Calculated properties

| Crystal | Symmetry | System | Method | Average volume per atom [Å^3/atom] | experiment |
|---|---|---|---|---|---|
| NbAs$_{2}$ | C2/m, No. 12 | +1.5% biaxial strain in the (001) plane | optPBE-vdW | 19.1 | unstrained NbAs2 (C2/m): volume 18.01 Å³/atom (295 K, diffraction) |